compound, space group, system, theory, result, experiment
ZrMoN2, R-3, "Sc substituting for Zr (site 2 of 2), 1 in 12", r2SCAN, substitution energy E_sub -0.26 eV, -
Hf20MoGe11, Amm2, -, OFR2, D(E) averaged from about 0.4 eV below to about 0.4 eV above E_F 0.574 states/eV per atom, -
fluorite-type purple gold, -, -, r2SCAN+SOC, mean atomic volume 18.0 Å³/atom, volume = 18.00 Å³/atom (diffraction)
Cd2Hg4Se5S, P1, -, MACE-MPA-0+D3(BJ) (machine-learned potential), arithmetic mean of the Voigt and Reuss shear moduli 10.62 GPa; E_Hill 29.56 GPa; maximum zone-centre phonon frequency ω_max of the modelled cell 242.8 cm⁻¹; mixing enthalpy with respect to Cc CdHg2Se3 and Cc CdHg2S3 2.604 meV atom⁻¹; isotropic Poisson ratio (VRH) 0.391; longitudinal sound velocity v_l (polycrystalline) 2.920 km/s, -
Sc2MnCo3, P-3m1, -, SevenNet-l3i5 (machine-learned potential), mean atomic volume 13.8 Å³/atom, -
ScV2Ga4, I4/mmm, -, PBEsol, ΔH_f -0.47 eV/atom, -
MgNb2Ir2, P4/mbm, "Ta substituting for Nb, 1 in 12", r2SCAN, a-axis lattice constant 7.651 angstrom; unit cell dimension c 2.956 angstrom; mean dopant-site bond length (CN = 12) 2.910 angstrom; atomic volume change ΔΩ/Ω_0 -0.005 %, -
Sc6Ag5Sn, Immm, "(001) surface, 14.4 Å film", PBEsol, specific surface energy 1.29 J m⁻², -